DFT results

- zinc-blende aluminum nitride: r²SCAN volume 10.4 Å³ per atom [measured: AlN (P63mc): volume = 10.43 Å³/atom (diffraction)]
- MoPt2-type VPt₂ in Immm, (010) slab, 3.8 Å thick film: LDA (remark: doubtful: it includes the strain energy of another functional's geometry) surface energy 3.11 J/m²
- RbZn4As3 in P4/mmm, neutral As-on-Zn antisite, 32-atom cell: LDA theoretical gap between filled and empty levels 0.000 eV
- In2AlGaS6 in R3, neutral Ga-on-In antisite (site 1 of 2), 30-atom cell, from the pure elements: MACE-MPA-0 (machine-learned potential) formation energy 0.17 eV
- ordered Na₀.₅Li₀.₅C in Imm2: PBE volume 15.5 Å³ per atom
- ordered W₀.₇₅Mo₀.₂₅Te₂ in Pm: PBE+D3(BJ) volume 24.6 Å³ per atom
- ordered SnS₁.₅Te₀.₂₅Se₀.₂₅ in Cm: r²SCAN (remark: doubtful: it includes the strain energy of another functional's geometry) formation energy -0.43 eV per atom
- BiSb₃SeTe₅ in Cm, freestanding sheet, 1 ML: PBE+D3 (remark: doubtful: it includes the strain energy of another functional's geometry) formation energy -0.11 eV per atom
- ordered NbAs₀.₅P₀.₅ in Pc, (010) slab, 4.8 Å thick film: PBE work function 4.60 eV
- VS2 in P-3m1, sheet, 4 layers: PBE+D3(BJ) mean distance to the nearest neighbour 2.331 Å, height between the outermost atoms 19.83 Å, mean spacing of the layers 5.625 Å
- In₂Ga₄N₃As₃ in P3m1: PBE lattice constant a 3.745 Å, lattice constant c 18.74 Å
- Zn2SeTe in P3m1, (11-20) surface, 6.2 Å film: GLLB-SC theoretical band gap 3.60 eV [measured: bulk ZnSe0.5Te0.5 (alloy, F-43m): band gap = 2.3 eV]